Calculated properties

Formula, Symmetry, System, Theory, Result
Ru2SrGe2, I4/mmm, -, r2SCAN meta-GGA, E_form -0.5 eV per atom
Zr4LaS8, R-3m, -, r2SCAN meta-GGA, calculated electronic band gap 0.0 eV
Ca8Ta11VO38, P2, no spin, r²SCANh, calculated electronic band gap 3.4 eV
Ga3AuNa, I4mm, -, r²SCAN+rVV10, bulk modulus B0 60 GPa
MnOCl (manganese(III) oxychloride), P2_1/m, -, r²SCAN+rVV10, energy barrier for interlayer sliding 4.31 meV Å⁻²; interlayer slip barrier (harder-to-shear interface if there are two) 4.31 meV Å⁻²
Ni2BiTe2, P6_3/mmc, "(0001) surface, spin polarisation off", r²SCAN+rVV10, surface energy γ 0.3 J/m^2
AsSe2, C2, -, HSE06 hybrid DFT, calculated electronic band gap 1.8 eV
In2Ti2O7, C2/m, -, r2SCAN meta-GGA, ρ_calc 4.82 g/cm^3; decomposition energy (negative if stable) 33 meV/atom; atomization energy per atom 5.70 eV per atom
Mo8Sc7ZnBa16O48, Fmmm, -, r²SCAN+U, ρ_calc 6.22 g/cm^3
VTa2B4, Immm, -, GGA-PBEsol, ρ_calc 11.15 g/cm^3; decomposition energy (negative if stable) 53 meV/atom; density of states at the Fermi level 0.38 per eV per atom
Ti2NdNaO6, Pmc2_1, -, "the study of doping limits (r²SCAN, against HSE06's band edges)", CBM energy minus n-type Fermi-level pinning energy -0.30 eV; p-type Fermi-level pinning energy above the valence-band maximum 2.00 eV
PbTi3O7, P21/m, (100) surface, the study of adsorption in HSE06+D4 (starting from r²SCAN's structures), CO adsorption energy (HSE06+D4) -0.42 eV
OsNiBa2O6, Fm-3m, -, r2SCAN meta-GGA, ρ_calc 7.93 g/cm^3; decomposition energy (negative if stable) -16 meV/atom; atomization energy per atom 5.45 eV per atom; density of states at the Fermi level 0.62 per eV per atom
Ru5TaZr2B2, P4/mbm, -, r2SCAN meta-GGA, rigidity modulus 143 GPa; Young's modulus (Y) 362 GPa
spinel tricobalt tetrasulfide, -, "pH: 7, window: potential", "a Pourbaix diagram (r²SCAN, with tabulated energies of ions and oxides)", "ΔG_pbx (pH 7, 0 V) 0.00 eV per atom; proportion of atoms other than O and H forming aqueous or gaseous species at 0 V and pH 7 0.00 %; V(O-containing solid products)/V(parent) at pH 7, E = 0 V 0.0; minimum electrode potential for stability in water at pH 7 -0.06 V; upper bound of the Pourbaix stability window at pH 7 0.25 V"
ZrMo2O8, C2/c, -, HSEsol, E_form -2.4 eV per atom